Compound; Space group; lab value; Theory; Result
Na2O; Fm-3m, no. 225; volume 14.25 Å³/atom (diffraction); optB88-vdW; cell volume per atom 14.0 Å3/atom
HfSSe; P3m1, no. 156; -; PET-OMat-S+D3(BJ) (machine-learned potential); formation enthalpy -1.52 eV per atom